DFT results

Within HSE06, Fe2SrO4 [Cmc21] is found to have a calculated E_g^dir of 4.62 eV and a calculated energy gap including spin-orbit interaction of 4.59 eV.

In the lab, Lu2Si2O7 (C2/m) shows a volume of 12.51 Å³/atom (293 K, diffraction). Within r2SCAN0, lutetium pyrosilicate [P-31m] is found to have a mean atomic volume of 14.6 Å³ per atom.

A-site-ordered quadruple perovskite Ti4Hg3PbO12 [Im-3] was studied in r2SCAN+rVV10, where its ρ_calc equals 8.64 g/cc and its energy of cohesion equals 5.23 eV/atom.

Within r²SCAN, BeIr3Ru2 [P4/mmm] is found to have an enthalpy of formation of -0.20 eV/atom.

Within r²SCAN, a (001) slab of Ga3Zn3N5 [P2/m] is found to have an IP of 2.98 eV.

A (01-12) slab of Zn3CdB6O13 [R3m] was studied in r²SCAN, where its specific surface energy equals 1.27 J m⁻².

Au4SiO8 [P-4m2] was studied in r2SCANh, where its enthalpy of formation equals -0.57 eV/atom.

Within r2SCAN+rVV10, SnSb5Te4 [I4/mmm] is found to have a G of 13 GPa and a Young modulus of 36 GPa.

Within r²SCAN, AuPt2Ba2 [Cmce] is found to have a mean atomic volume of 26.2 Å³ per atom.

Within r2SCAN+rVV10, a (010) slab of Bi2HgAgBa3K [Pmm2] is found to have a specific surface energy of 0.52 J m⁻².

Al32O47 [P1] was studied in HSE06, where its calculated band gap equals 4.87 eV.

As measured, V2O5 (Pmmn) has an electronic permittivity of 4. Within r²SCAN, V2O5 [I4/mmm] is found to have an electronic part of the relative permittivity (ε_el) of 8.39.

Al2Mg2B6O [R-3m] (spin-orbit: if heavy) was studied in r²SCAN, where its minimum over directions of the phonon-limited resistivity ρ at room temperature (r2SCAN, with SOC correction if any) equals 2.60 μΩ·cm, its ratio of worst-direction to best-direction resistivity in r2SCAN, after any SOC correction equals 148.87, its ρ_ph(77 K) from Ziman's resistivity formula equals 0.10 μΩ·cm, its (1/ρ)(dρ/dT) of the phonon-limited resistivity at room temperature in r2SCAN with any SOC correction equals 0.625 % per K, its r2SCAN Drude scattering time τ of electrons at room temperature, including any SOC correction equals 52.4 fs and its r²SCAN intraband plasma frequency with spin-orbit coupling correction, if any equals 4.90 eV.

Mg2C3 [Pnnm] was studied in HSE06, where its calculated band gap equals 2.41 eV.

Within r²SCAN, cubic perovskite barium ruthenate is found to have an enthalpy of formation of -2.02 eV/atom.

Within r²SCAN, NbGdO3 [P21] is found to have a magnetic moment of 0.00 μB per atom.